DFT results

When In2Ga2SSe3 (#156) is calculated with PBE+D4 (remark: doubtful: the cell isn't fully relaxed), the cell volume per atom is 26.0 Å³ per atom.
When Y3Rh2Ni2Ge4 (#71) is calculated with DFT (PBE), the formation enthalpy is -0.79 eV atom⁻¹.
When LiAg7 (#225) (+3% shear strain between [001] and [110]) is calculated with DFT (PBEsol), the energy relative to the unstrained structure is 2.785 meV atom⁻¹ and the τ_shear is 1.764 GPa.
We ran EAM (force field) on FePt3Ni2 (#10) (-0.8% biaxial strain in the (001) plane) and found that its energy relative to the unstrained structure is 1.460 meV atom⁻¹ and its mean in-plane normal stress in the tension-positive convention is -2.304 GPa.
When InScN2 (#12) is calculated with PET-OMAD-S (machine-learned potential), the compression modulus is 181 GPa.
Measurements on YNbO4 (monoclinic fergusonite, C2/c) at ambient pressure find a band gap of 4.56 eV (powder, 300 K, diffuse reflectance). When yttrium niobate (#65) (at 1.5 GPa) is calculated with HSE06@PBE, the theoretical minimum direct energy gap is 4.496 eV.
We ran PET-OMat-S (machine-learned potential) on Al6PAs3Sb2 (#156) and found that its arithmetic mean of the Voigt and Reuss shear moduli is 33.37 GPa, its Young's modulus E in the Hill approximation is 84.50 GPa, its elastic tensor component C11 is 107.0 GPa, its elastic tensor component C12 is 39.52 GPa, its elastic tensor component C13 is 30.49 GPa and its elastic tensor component C33 is 127.4 GPa.
When Ta2Nb2VN5 (#12) (at 3 GPa) is calculated with DFT (PBEsol), the lattice constant a is 10.13 Å, the cell length b is 3.037 Å, the cell length c is 7.497 Å, the ρ is 11.02 g cm⁻³, the mean nearest-neighbour (NN) spacing is 2.121 Å and the minimum distance from Ta to its nearest neighbors is 2.103 Å.